DFT results

We ran LDA (VWN) on Mn$_2$PdIn (F-43m, cubic) and found that its net magnetic moment is 0.14 μB/atom. Experiment gives it a saturation moment per atom of 0.115 μB (polycrystal, 2 K, SQUID magnetometry).